Calculated properties

[PET-MAD-S 1.6 (machine-learned potential)] NbSi4C5 (P3m1): ΔHf = -0.19 eV atom⁻¹
[r²SCAN] W₂NbGe₂Si₄ (C2/m): ΔHf = -0.22 eV atom⁻¹
[PET-OMat-S+D3(BJ) (machine-learned potential)] LiInCl₄ (R-3m): ΔHf = -1.41 eV atom⁻¹
[PBE] Nd₂Cr₄Si₅ (Ibam): ΔHf = -0.23 eV atom⁻¹
[optB88-vdW] Al₂AsSb (R3m): ΔHf = -0.42 eV atom⁻¹
[PBE] LiNi₂P (P-3c1): ΔHf = -0.46 eV atom⁻¹
[PET-OMAD-S (machine-learned potential)] zirconium diselenide (ZrSe₂), nanosheet: ΔHf = -1.33 eV atom⁻¹
[PBE] LaPt2Si2 (P4/nmm): ΔHf = -1.12 eV atom⁻¹
[SevenNet-l3i5 (machine-learned potential)] Ca₂BiNbO₆ (I4/m): ΔHf = -2.33 eV atom⁻¹
[LAK] TiSiC₂ (Cm) (remark: doubtful: it includes the strain energy of another functional's geometry): ΔHf = -0.17 eV atom⁻¹
[PBEsol] FeMo₂ (P-3m1), ordered P-3m1 structure with 67% unlike-atom pairs: ΔHf = 0.14 eV atom⁻¹
[PBE] Hf3SnO8 (Pmm2): ΔHf = -3.00 eV atom⁻¹
[WC] LaNbO4 (P-4m2): ΔHf = -2.88 eV atom⁻¹
[PET-MAD-S 1.6 (machine-learned potential)] YScN₂ (P4/mmm): ΔHf = -2.02 eV atom⁻¹
[r²SCAN] InAlAsSb (Pm): ΔHf = -0.33 eV atom⁻¹
[PET-OMAD-S (machine-learned potential)] Ga₂NAs (P3m1): ΔHf = -0.13 eV atom⁻¹
[PBE] InGaAlSb₃ (P3m1): ΔHf = -0.13 eV atom⁻¹
[PBE] Co₁₀NiPd (P3m1): ΔHf = 0.04 eV atom⁻¹
[RPBE] Ba₃SnTi₂O₉ (P4/mmm) (remark: doubtful: it includes the strain energy of another functional's geometry): ΔHf = -2.54 eV atom⁻¹
[PBEsol] CaLi₂ (I4/mmm): ΔHf = 0.01 eV atom⁻¹ [observed: CaLi2 (P63/mmc): formation enthalpy -8.1 kJ/mol, or -0.028 eV per atom (by solution calorimetry)]
[RPBE] Cu5NiSn2 (Amm2) (remark: doubtful: it includes the strain energy of another functional's geometry): ΔHf = 0.03 eV atom⁻¹
[PBEsol] ScBiO₃ (R3c): ΔHf = -2.43 eV atom⁻¹
[PBEsol] Hg₂Cd₅S₆Te (R3m): ΔHf = -0.44 eV atom⁻¹
[r²SCAN] RbKSe₃ (Cmc2₁): ΔHf = -0.96 eV atom⁻¹
[r²SCAN] BaCaPb₂O₆ (P4/mmm) (remark: doubtful: it includes the strain energy of another functional's geometry): ΔHf = -1.79 eV atom⁻¹
[PBE] Hg₂Mg₂S₃Se (P3m1): ΔHf = -0.74 eV atom⁻¹
[PBEsol] Al4PSb3 (Pmm2): ΔHf = -0.20 eV atom⁻¹
[PBE] HfGeSi₂O₈ (Pm): ΔHf = -2.48 eV atom⁻¹
[LDA] scandium tantalate (ScTaO₄) (Pc) (remark: doubtful: it includes the strain energy of another functional's geometry): ΔHf = -3.57 eV atom⁻¹
[PET-MAD-S 1.6 (machine-learned potential)] YSc2InP4 (I4/mmm): ΔHf = -1.24 eV atom⁻¹
[PBEsol] InGaAsP (Pmm2): ΔHf = -0.25 eV atom⁻¹
[r²SCAN] delafossite copper aluminum oxide (R-3m) (remark: doubtful: it includes the strain energy of another functional's geometry): ΔHf = -2.25 eV atom⁻¹